DFT results

Within PBEsol+D3, ordered RbMg₀.₅Cd₀.₅F₃ (space group Fm3̄m) (+1% (001) biaxial strain) (remark: doubtful) is found to have a directionally averaged hole effective mass (harmonic mean) of 2.586 m_e.

Experimentally, unstrained NbS2 (2H, P63/mmc) has a band gap of 0 eV (a metal, no gap). Within optB88-vdW, 2H-NbS₂ (space group P6₃/mmc) (-1% strain applied along the [112̄0] axis) is found to have a calculated E_g of 0.0 eV.

Within hybrid DFT (HSE06), CrWRh10 (space group Cm) is found to have a density of states N(E) averaged over approximately E_F ± 0.4 eV of 0.755 states/eV per atom.

Sn₃Ti₂Se₇Te₃ (space group P3m1) was studied in rev-vdW-DF2, where its density of states N(E) averaged over approximately E_F ± 0.4 eV equals 0.456 states/eV per atom.

Measurements on unstrained CuBS2 (I-42d) find a band gap of 3.61 eV (powder, UV-Vis diffuse reflectance). chalcopyrite CuBS₂ (-0.8% (100) biaxial strain) was studied in mTASK, where its calculated minimum direct band gap equals 2.366 eV.

CrGa₂As₂ (space group Ibam) was studied in DFT (r2SCAN), where its density of states N(E) averaged over approximately E_F ± 0.2 eV equals 0.094 states/eV per atom, its spin polarization ratio near the Fermi energy equals 32.59 % and its maximum spin magnetic moment on a single atom equals 2.133 μ_B.

Within DFT (r2SCAN), PdSiTe (space group Pca2₁) is found to have a Debye temperature from elastic constants of 334.2 K.

MnAu₄CuGa₂ (space group P4/mmm) was studied in DFT (PBEsol) (remark: not the ground state), where its magnetic moment equals 0.5 μB per atom.

MgHfTiO₅ (space group Cmc2₁) (+1.6% (001) biaxial strain) was studied in MACE-MPA-0 (machine-learned potential), where its average volume per atom equals 13 Å³ per atom.

Within DFT (LDA), Ni3AgIn4 (space group Im-3m) (+0.75% shear strain between [001] and [110]) is found to have a calculated E_g of 0.0 eV.

Within DFT (LDA), Ti₃MoSi₄C₈ (space group R3m) (at 1.5 gigapascals) is found to have a calculated E_g of 0.0 eV.

When CBr4 (C2/c) at ambient pressure is measured, the volume is 31.88 Å³/atom (diffraction). monoclinic CBr₄ (space group C2/c) (at 6 gigapascals) was studied in r²SCAN+D3(BJ), where its average volume per atom equals 23 Å³ per atom.